Simulation summary

GGA-PBEsol predicts that trigonal Ga$_6$P$_2$BiSb$_3$ in P3m1, No. 156 has an enthalpy of formation of -0.10 eV atom⁻¹.

HSEsol predicts that MgCd3Ga5 in Fmm2 has a D(E) averaged from about 0.2 eV below to about 0.2 eV above E$_F$ of 0.321 states/eV per atom.

HSE predicts that tetragonal LiNiGa$_6$ in P4/mmm, No. 123 has a theoretical bandgap energy of 0.00 eV.

r²SCAN predicts that Ru3PtAl4 in Pmmm has a D(E) averaged from about 0.2 eV below to about 0.2 eV above E$_F$ of 0.494 states/eV per atom.

PET-OMat-S (machine-learned potential) predicts that orthorhombic NiRh$_2$Cu$_5$ in Pmmm, No. 47 (remark: without LO-TO splitting) has a highest Γ-point phonon frequency of 268 cm⁻¹.

GGA-PBEsol gives Nb2BiS6 in C2/m (-1% biaxial strain in the (001) plane) a D(E) averaged from about 0.2 eV below to about 0.2 eV above E$_F$ of 0.258 states/eV per atom, an E$_{strain}$ of 2.125 meV/atom and an average of the two in-plane principal stresses (tension taken as positive) of -1.252 GPa.

HSE gives monoclinic ordered Cs$_{0.25}$Rb$_{0.25}$K$_{0.5}$Cl in P2/m, No. 10 an optical absorption threshold at 10 per micron of 7.231 eV, a reflectance (589 nm) of 4.575 %, an index of refraction n for 589 nm light of 1.544, an imaginary part of the refractive index at 589 nm of 0.000, an index of refraction n for 193 nm light of 1.817 and an imaginary part of the refractive index at 193 nm of 0.089.

WC gives antifluorite Rb2O in Fm-3m (at 2 GPa) a volume of 23.4 A^3/atom. Measurements on Rb2O (Fm-3m) at ambient pressure find a volume of 25.52 Å³/atom (diffraction).

MACE-MPA-0 (machine-learned potential) gives anatase-type zirconia an energy relative to the Pbcn phase of -7.94 meV/atom.

mBEEF gives tetragonal ordered IrGe$_{0.5}$Si$_{0.5}$ in P4/nmm, No. 129 a theoretical bandgap energy of 0.00 eV.

rMS-RPBEl gives UPtP2 in P4/nmm a D(E) averaged from about 0.2 eV below to about 0.2 eV above E$_F$ of 1.133 states/eV per atom, a spin polarization near the Fermi level of 55.48 % and a largest local magnetic moment (spin contribution) of 0.682 μ_B.

GGA-PBEsol predicts that orthorhombic LuSe$_2$ in Pmmn, No. 59 (+3% strain applied along the [100] axis) (remark: doubtful: the cells may differ in a second way, such as a distortion that only some of them made, so their differences needn't come from the stated change) has an average nearest-neighbor distance ⟨d$_{NN}$⟩ of 2.790 Å, a min. Lu–1NN distance of 2.853 Å and a distance from Lu to its farthest first-shell neighbor of 3.033 Å.

MVS predicts that orthorhombic PbTi$_2$SnO$_6$ in Amm2, No. 38 (under uniaxial strain of -1.5% in the [100] direction, other dimensions fixed) has a theoretical direct gap E$_g$,dir of 1.428 eV.

GGA-PBEsol predicts that triclinic CsRbAs$_2$O$_5$ in P1, No. 1 has an average electron effective mass of 1.14 m₀.

rVV10 predicts that C4H5N3Te in P-1 has a bulk modulus B$_0$ of 15 GPa.

PET-OMat-S (machine-learned potential) gives tetragonal CuAl$_8$ in I4/mmm, No. 139 a volume of 15.8 A^3/atom.

rev-vdW-DF2 gives monoclinic Hf$_2$TiTe$_6$ in C2/m, No. 12 an enthalpy of formation of -0.78 eV atom⁻¹.

PET-OMat-S (machine-learned potential) predicts that monoclinic Cd$_3$Sn$_2$Se$_3$TeS in Cm, No. 8 has a lowest Γ-point phonon frequency excluding acoustic modes (imaginary reported as negative) of 22.03 cm⁻¹.

DFT-LDA gives orthorhombic ordered Ta$_{0.5}$Nb$_{0.5}$N in Pmma, No. 51 a D(E) averaged from about 0.2 eV below to about 0.2 eV above E$_F$ of 0.193 states/eV per atom.

vdW-DF predicts that tetragonal Mg$_2$AlO$_4$ in I4/mmm, No. 139 (remark: doubtful: it includes the strain energy of another functional's geometry) has an enthalpy of formation of -2.50 eV atom⁻¹.

PBEsol+SOC gives tetragonal PuPt$_2$Si$_2$ in P4/nmm, No. 129 (remark: not the ground state) a D(E) averaged from about 0.2 eV below to about 0.2 eV above E$_F$ of 1.650 states/eV per atom, a largest local magnetic moment (spin contribution) of 4.576 μ_B and a maximum absolute local orbital moment of 2.939 μ_B.

HSE06+D3 predicts that triclinic C$_4$H$_{20}$B$_4$Cl$_2$N$_2$O$_6$ in P-1, No. 2 (pressure: 2 GPa) has a volume of 8.4 A^3/atom.

MS-B86bl predicts that tetragonal Al$_4$Bi$_3$Sb in I4mm, No. 107 (remark: doubtful: it relaxed to a cell whose proportions differ from the given one's by over 8%) has a volume of 30.0 A^3/atom.

r²SCAN predicts that tetragonal TiIr$_4$In$_3$ in I4/mmm, No. 139 has a D(E) averaged from about 0.2 eV below to about 0.2 eV above E$_F$ of 0.326 states/eV per atom.